Formula	Case	Functional	Result	experimental value
hexagonal perovskite Ba5Nb4O15	-	HSE06+D3	lattice constant a 5.739 Å; lattice constant c 11.667 Å	a = 5.79, c = 11.794 Å (powder XRD)
sulvanite Cu3NbS4	single point on the r2SCAN geometry	an optimally tuned hybrid with spin-orbit coupling	theoretical band gap 2.90 eV	-